First-principles data

BaCa₂MgCd₅AsP₅ in Cm, carriers: electrons by HSE06 with spin-orbit coupling where it matters, at 300 K -> conduction-band DOS effective mass from HSE06 0.13 mₑ
AgZn₂InSe₄ in I4̄ by HSE06 -> calculated electronic band gap 1.44 eV
NaBaBr₃ in Pnma, (0 0 1) facet, alternative termination by r²SCAN -> surface formation energy 0.23 J m-2
selenium dichloride in P2₁2₁2₁ by HSE06 -> calculated electronic band gap 2.52 eV
Zr5Mo in C2/m, (31-1) surface by r²SCAN -> WF 3.53 eV
PdCu₄Cd₄In in R3m by r2SCAN, from the optical spectrum -> free-carrier plasma frequency ωp 8.37 eV
LuMgAu2Sn2 in P-4m2, (112) surface by r²SCAN -> surface formation energy 1.09 J m-2
calcite-type GaBO3 in R-3c, temperature: 300 by r²SCAN -> r2SCAN Boltzmann-transport lattice thermal conductivity κl along the best-conducting direction at 300 K 17.49 W/m·K, r2SCAN-BTE orientationally averaged lattice thermal conductivity at 300 K in the isotopically pure limit 17.45 W/m·K, proportion of heat-carrying phonon scattering due to four-phonon interactions in an r2SCAN BTE calculation at 300 K 2.9 %, MFP below which phonons contribute 50% of κ_lat at 300 K (r²SCAN, BTE) 38.9 nm, lattice contribution to the thermal conductivity along a at 300 K (Boltzmann transport, r2SCAN functional) 16.91 W/m·K, lattice thermal cond. κ_latt ∥ b (T = 300 K, r2SCAN, Boltzmann eq.) 16.91 W/m·K
YNbO₃ in Pca2₁ by DD-r2SCANH with spin-orbit coupling -> DD-r²SCANH Eg(min. direct) − Eg(fundamental) 0.02 eV
Tl2Pt3Sb2O12 in C2/m, (113) surface by r2SCAN+rVV10 (remark: may be polar) -> surface formation energy 1.00 J m-2
BaRh₂Ge₂ in I4/mmm by r²SCAN -> enthalpy of formation -0.82 eV atom⁻¹
La₂MgHfO₆ in P2₁/c, temperature: 300 by HSE06 -> phonon thermal conductivity κph at 300 K in the best heat-conducting direction, calculated with HSE06 4.15 W/m·K, orientation-averaged phonon thermal conductivity at 300 K excluding phonon-isotope scattering (BTE with the HSE06 hybrid functional) 3.77 W/m·K, relative contribution of four-phonon processes to the scattering of heat-carrying modes at 300 K, from the Boltzmann transport equation with HSE06 6.0 %, cutoff MFP giving half of the total lattice thermal conductivity at 300 K by the BTE with the HSE06 hybrid functional 51.9 nm, 300 K lattice thermal conductivity (LTC) along a from the Peierls–Boltzmann equation using HSE06 4.15 W/m·K, lattice thermal conductivity along the b axis at 300 K from the Boltzmann transport equation with HSE06 3.27 W/m·K
ZrPd2Be3 in P6/mmm, (21-30) surface by r2SCAN+rVV10 -> surface formation energy 2.32 J m-2
InGeTe₂ in R3̄m by r2SCAN+rVV10 -> spin polarization of the current (negative for minority spin) 0.00 %, vF (rms) 8.42 10⁵ m/s, lowest Drude plasma frequency in any crystal direction 5.00 eV, ρλ product 17.1 10⁻¹⁶ Ω m², (ρλ)_min (best transport axis) 15.9 10⁻¹⁶ Ω m², ρλ along the worst axis 17.7 10⁻¹⁶ Ω m²
InPS in Pnma by r2SCAN+rVV10 -> K0 34 GPa
BiAuS₂ in C2/c by r²SCAN -> magnetic moment per atom 0.00 μB per atom
ordered GeTe₀.₈Se₀.₂ in R3m by HSE06 -> calculated electronic band gap 0.77 eV
HgInSbTe in R3m, temperature: 300 by Boltzmann equation in PET-MAD, on a structure that the potential relaxed and DFT didn't -> off-diagonal share of the lattice thermal conductivity at 300 K in an MLIP-based BTE calculation 3.24 %, relative weight of the four-phonon channel in the scattering of phonons that carry heat, from MLIP-based Boltzmann transport at 300 K 35.2 %, Λ at κ_cum/κL = 0.5 (MLP-based phonon BTE, 300 K) 25.9 nm, 300 K lattice thermal conductivity (LTC) along a from the Peierls–Boltzmann equation using a machine-learned potential 1.91 W/m·K, MLIP-BTE κl ∥ b at 300 K 1.91 W/m·K, κph ∥ c (300 K, BTE, ML potential) 1.58 W/m·K
TiCoSi in P-62m by r2SCAN+rVV10 -> maximum atomic magnetic moment μ_max 0.89 Bohr magnetons, magnetic polarization J 0.00 T, abs(P(EF)) 0.00 %, magnetic energy difference ΔE = E_other − EFM (lowest-energy other order) -27.8 meV per magnetic atom
spinel ZnGa2O4 in Fd-3m, temperature: 300 by HSE06 -> phonon thermal conductivity in the direction of highest conductivity at 300 K from HSE06 Boltzmann transport calculations 23.35 W/m·K, orientation-averaged phonon thermal conductivity at 300 K excluding phonon-isotope scattering (BTE with the HSE06 hybrid functional) 23.71 W/m·K, relative contribution of four-phonon processes to the scattering of heat-carrying modes at 300 K, from the Boltzmann transport equation with HSE06 4.1 %, cutoff MFP giving half of the total lattice thermal conductivity at 300 K by the BTE with the HSE06 hybrid functional 182.0 nm, 300 K lattice thermal conductivity (LTC) along a from the Peierls–Boltzmann equation using HSE06 23.35 W/m·K, lattice thermal conductivity along the b axis at 300 K from the Boltzmann transport equation with HSE06 23.35 W/m·K; vs lab value: thermal conductivity 19.46 W/(m K) (polycrystal, 295 K)
Ge2ON2 in P63/m by r²SCAN -> density ρ 3.73 g cm⁻³, ΔE vs. competing phases 41 meV/atom, cohesive energy 4.65 eV atom⁻¹
rubidium metaphosphate in P4̄2₁c by r²SCAN -> magnetic moment per atom 0.00 μB per atom
Li₇V₂O₆F₃ in C2/m by r2SCAN+U, at 300 K with vibrations -> r2SCAN+U volume at 300 K including vibrational effects 8.63 A^3/atom
AlReO₄ in I4̄m2, (1 1 0) facet by r²SCAN -> surface formation energy 1.00 J m-2